First-principles data

DFT (PBEsol) gives Ca2Au4GaGe3 (space group P-4m2) (-0.5% [001] uniaxial strain) a cell volume per atom of 20 Å³/atom.
TPSS predicts that YSi2 (space group P6/mmm) has an average DOS within approximately ±0.2 eV of the Fermi level of 0.570 states/eV per atom and an average band velocity magnitude at E_F of 7.166 10⁵ m/s.
DFT (PBEsol) gives La2Ag3Pd (space group Pmm2) an average DOS within approximately ±0.2 eV of the Fermi level of 0.745 states/eV per atom.
MACE-MPA-0 (machine-learned potential) predicts that Sc2CuO4 (space group I4/mmm) (remark: without LO-TO splitting) has a highest Γ-point phonon frequency of 665 cm-1.
DFT (PBEsol) gives Zr4VC4 (space group I4/m) an isotropic aggregate V_S of 4.564 km/s and a Debye temperature derived from elastic moduli of 635.6 K.
SevenNet-l3i5 (machine-learned potential) predicts that 1T-chromium disulfide (remark: doubtful: it includes the strain energy of another functional's geometry) has an E_f of -0.5 eV per atom.
PET-OMat-S (machine-learned potential) gives Ir2NiSi2 (space group P3m1) a compression modulus of 181 GPa.
r2SCAN meta-GGA gives Ca4Bi4O8IBr3 (space group Cm) (-1% (010) biaxial strain) (remark: doubtful: the k-points may have missed a band edge, or a crossing of bands) a conduction-band effective mass of 0.64 m0.
r2SCAN meta-GGA predicts that RhPt5 (space group P4/mmm) (+1.5% (001) biaxial strain) has an average DOS within approximately ±0.2 eV of the Fermi level of 1.770 states/eV per atom, a strain energy per atom of 5.349 meV per atom and a half-trace of the in-plane stress tensor (compression negative) of 3.549 GPa.
PET-OMat-S (machine-learned potential) gives Mn2Fe2CoNi3 (space group Fmmm) (remark: doubtful: the cells may differ in a second way, such as a distortion that only some of them made, so their differences needn't come from the stated change) a cell volume per atom of 11 Å³/atom.
SOGGA gives ilmenite-type zinc metasilicate (space group R-3) (+3.6% [0001] uniaxial strain) a cell volume per atom of 9 Å³/atom. Measurements on unstrained ZnSiO3 (C2/c) find a volume of 11.05 Å³/atom (diffraction).
DFT (PBEsol) predicts that TiRhCu2Ni2 (space group Imm2) has an average DOS within approximately ±0.2 eV of the Fermi level of 0.814 states/eV per atom, a polycrystalline shear modulus in the Voigt-Reuss-Hill approximation of 91.76 GPa, a Young's modulus E in the Hill approximation of 240.2 GPa, a VRH Poisson's ratio of 0.309, a longitudinal sound velocity v_l (polycrystalline) of 6.030 km/s and an isotropic aggregate V_S of 3.171 km/s.
HISS gives CaNi2GeSi (space group P4/nmm) (on the lattice of CaPt2GeSi) a computed energy gap of 0.0 eV.
GFN1-xTB (tight binding) predicts that InGa5P2As4 (space group Pm) has a cell volume per atom of 24 Å³/atom.
GFN1-xTB (tight binding) predicts that TaPd7 (space group Fm-3m) has a compression modulus of 167 GPa.
r2SCAN meta-GGA gives BaPbSc4O8 (space group F-43m) a conduction-band effective mass of 1.03 m0.
r2SCAN meta-GGA gives Ga5N2As3 (space group R3m) an a-axis length of 3.698 Å, a lattice parameter c of 45.54 Å, a volumetric mass density of 5.555 g/cm3 and a ⟨d_NN⟩ of 2.171 Å.
SOGGA gives Ni2CoAl4 (space group R-3m) (remark: doubtful: it includes the strain energy of another functional's geometry) an E_f of -0.2 eV per atom.
DFT (PBEsol) predicts that YSe2 (yttrium diselenide) (space group P4/nmm) has a volumetric mass density of 6.187 g/cm3, a ⟨d_NN⟩ of 2.906 Å, an a-axis length of 4.016 Å, a lattice parameter c of 8.216 Å and an average of the 9 shortest interatomic distances from the Y site of 2.975 Å. Experimentally, YSe2 (P4/nmm) has a = 4.014, c = 8.267 Å (single crystal, single-crystal X-ray diffraction).
r²SCAN+D3(BJ) gives C16H20Te2 (space group P-1) a volumetric mass density of 2.017 g/cm3, a ⟨d_NN⟩ of 1.175 Å, a length of lattice vector b of 8.814 Å and a lattice parameter c of 8.827 Å.
TPSS gives Al3SbAs2 (space group P-3m1) (17% unlike-species pairs, P3m1 ordering) an average DOS within approximately ±0.4 eV of the Fermi level of 0.314 states/eV per atom.
r2SCAN meta-GGA predicts that Zr4BN3 (space group Pm-3m) (at 6 GPa) has a cell volume per atom of 12 Å³/atom.
DFT (PBEsol) gives FeCo2B (space group Pnma) (+0.5% (100) biaxial strain) a cell volume per atom of 9 Å³/atom.
SevenNet-0 (machine-learned potential) predicts that Mo2Cr3 (space group I4/mmm) has a lowest ω_opt(Γ) (< 0 if imaginary) of 61.99 cm-1.